Within r²SCAN, tetragonal CaBeSi₂As₄ in I4̄ is found to have a formation energy from the elements of -0.29 eV atom⁻¹.
Cu2VO5 in Pnnm was studied in r²SCAN+U, where its formation energy from the elements equals -1.34 eV atom⁻¹.
Within HSE06, orthorhombic CaV₄O₆ in Cmcm is found to have a formation energy from the elements of -2.73 eV atom⁻¹.
Within OFR2, Ni3Zn in I4/mmm is found to have a formation energy from the elements of -0.12 eV atom⁻¹.
Within r²SCAN, orthorhombic Cu₂NiO₃ in Pmmn is found to have a formation energy from the elements of -0.86 eV atom⁻¹.
hexagonal Sc₅As₄Te in P6₃/mmc was studied in r²SCAN, where its formation energy from the elements equals -1.58 eV atom⁻¹.
monoclinic sodium aluminum hexafluoride in P2₁/c was studied in r²SCAN+rVV10, where its formation energy from the elements equals -3.46 eV atom⁻¹. In the lab, it shows a formation enthalpy of -3309.5 kJ/mol (cryolite, 298 K).
Within r²SCAN, tetragonal LiIr₂O₆ in P4₂/mnm is found to have a formation energy from the elements of -1.04 eV atom⁻¹.
orthorhombic Ni₄B₃ was studied in r²SCAN, where its formation energy from the elements equals -0.28 eV atom⁻¹. Experimentally, Ni4B3 (Pnma) has a formation enthalpy of -179.1 kJ/mol, or -0.2652 eV/atom (orthorhombic, 298 K).
rhombohedral V₇W in R3̄m was studied in r²SCAN, where its formation energy from the elements equals -0.02 eV atom⁻¹.
triclinic Pb₃Ga₄O₁₂ in P1̄ was studied in r²SCAN, where its formation energy from the elements equals -1.45 eV atom⁻¹.
Within r²SCAN+rVV10, monoclinic diarsenic triselenide is found to have a formation energy from the elements of -0.14 eV atom⁻¹. In the lab, it shows a formation enthalpy of -85.9 kJ/mol, or -0.178 eV per atom (at 298 K, by fluorine combustion calorimetry).
Within r²SCAN+rVV10, rhombohedral ordered Mg₀.₅Hg₀.₅Te in R3m is found to have a formation energy from the elements of -0.58 eV atom⁻¹.
Within r²SCAN, monoclinic MnSc₂Se₂S₂ in Cm is found to have a formation energy from the elements of -1.76 eV atom⁻¹.
orthorhombic Bi₂Fe₄O₉ in Pbam was studied in HSE06, where its formation energy from the elements equals -1.56 eV atom⁻¹.
orthorhombic GaAsS₃ in Cmc2₁ was studied in rev-vdW-DF2, where its formation energy from the elements equals -0.36 eV atom⁻¹.
trigonal trimagnesium diphosphide in P3̄m1 was studied in r²SCAN, where its formation energy from the elements equals -0.79 eV atom⁻¹. In experiments on Mg3P2 (Ia-3), the formation enthalpy is -464.6 kJ/mol, or -0.9631 eV/atom (298 K, relative to white phosphorus).
Within LAK, tetragonal KBe₄P₃ in P4/mmm is found to have a formation energy from the elements of -0.45 eV atom⁻¹.
Within r²SCAN, NaPt6Ge4 in P-6m2 is found to have a formation energy from the elements of -0.49 eV atom⁻¹.
Within r²SCAN, Cu2HgGeSeS3 in Cm is found to have a formation energy from the elements of -0.35 eV atom⁻¹.
Within HSE06, Li4Fe3AlO8 in P-4m2 is found to have a formation energy from the elements of -2.14 eV atom⁻¹.
monoclinic calcium ferrate(IV) was studied in HSE06, where its formation energy from the elements equals -2.06 eV atom⁻¹.
orthorhombic C₄N₄Te in P2₁2₁2₁ was studied in r²SCAN+rVV10, where its formation energy from the elements equals 0.52 eV atom⁻¹.
orthorhombic Mn₃Ga₂Al₂ in Cmmm was studied in r²SCAN, where its formation energy from the elements equals -0.24 eV atom⁻¹.
triclinic Li₂Cu₅Si₄O₁₄ in P1̄ was studied in r²SCAN+U, where its formation energy from the elements equals -2.10 eV atom⁻¹.
Within r²SCAN+U, orthorhombic gadolinium molybdate is found to have a formation energy from the elements of -2.59 eV atom⁻¹.
Within r²SCAN, cubic AlCrF₆ in Fm3̄m is found to have a formation energy from the elements of -3.48 eV atom⁻¹.
rhombohedral InAl(BO₃)₂ in R3̄ was studied in r²SCAN, where its formation energy from the elements equals -2.63 eV atom⁻¹.
Sc2Mg2Ni in I4/mmm was studied in r²SCAN, where its formation energy from the elements equals -0.22 eV atom⁻¹.
Within r²SCANh, tetragonal CuPN₂ in I4̄2d is found to have a formation energy from the elements of -0.32 eV atom⁻¹.
Within r²SCAN+U, Sr2Ru3O8 in C2/m is found to have a formation energy from the elements of -1.79 eV atom⁻¹.
Y2Cu2O5 in Pna21 was studied in r²SCAN+U, where its formation energy from the elements equals -2.54 eV atom⁻¹. In the lab, it shows a formation enthalpy of -2210 kJ/mol (powder, 298.15 K).